First-principles data

MACE-MPA-0 (machine-learned potential) gives AgInTe2 in I-42d a volume of 35 Å³/atom. Measurements on it find a volume of 33.02 Å³/atom (diffraction).
PET-OMat-S+D3(BJ) (machine-learned potential) predicts that C14H8S6 in P21/c (at 3 GPa) has a volume of 11 Å³/atom. When C14H8S6 (P21/c) at ambient pressure is measured, the volume is 13.42 Å³/atom (298 K, diffraction).